Experimentally, As2Se3 (P21/c) has a formation enthalpy of -85.9 kJ/mol (at 298 K, by fluorine combustion calorimetry). At the r²SCAN+D4 level, As2Se3 (space group C2/m) shows an enthalpy of formation of -0.11 eV/atom. At the DFT-r2SCAN level, BaMnSbSe4 (space group P21/c) shows a volume per atom of 27.8 A^3/atom.